Formula & Symmetry & Case & Method & Atomic volume [Å^3/atom] & measured \\
\hline
B8 AlAs & - & -1% biaxial strain in the (0001) plane & DFT-r2SCAN & 17.9 & unstrained AlAs (F-43m): volume = 22.67 Å³/atom (diffraction) \\
alpha-cristobalite-like CO2 & P41212 & - & WC & 7.5 & CO2 (Pa-3): volume = 14.82 Å³/atom (150 K, diffraction) \\
cubic Cu3N & - & - & r2SCAN-L & 13.9 & volume = 13.87 Å³/atom (diffraction) \\
ordered Sn2HgS1.5Te1.5 & Pm & at 4 GPa & DFT-PBEsol & 26.5 & - \\
InGa3Al4N8 & P3m1 & at 6 GPa & DFT-PBEsol & 11.1 & - \\
Cu9In2Ge & P4/mmm & +1% biaxial strain in the (110) plane & DFT (LDA) & 12.8 & - \\
SrCaIrGaO6 & Cm & +1% uniaxial strain along [001] & DFT-r2SCAN & 11.8 & - \\
Ca2SiTe4 & Imma & Imma order with 46% unlike pairs & MACE-MPA-0 (machine-learned potential) & 30.5 & - \\
La2RhIn4Si2 & I4/mmm & - & DFT-r2SCAN & 24.0 & - \\
PtCo5 & P-62m & - & r2SCAN+rVV10 & 11.4 & - \\
BaBiCuS3 & Cmcm & - & DFT-r2SCAN & 24.1 & - \\
Ir5Co & Amm2 & spins parallel & DFT-PBEsol & 13.6 & - \\
ScV2Si4 & I4/mmm & at 8 GPa & DFT-r2SCAN & 13.1 & - \\
Ni3Cu7 & C2/m & - & DFT-r2SCAN & 11.1 & - \\
CdMoF6 & R-3 & - & DFT-PBEsol & 14.9 & - \\
Heusler Ni2FeAl & - & - & DFT-PBEsol & 11.4 & - \\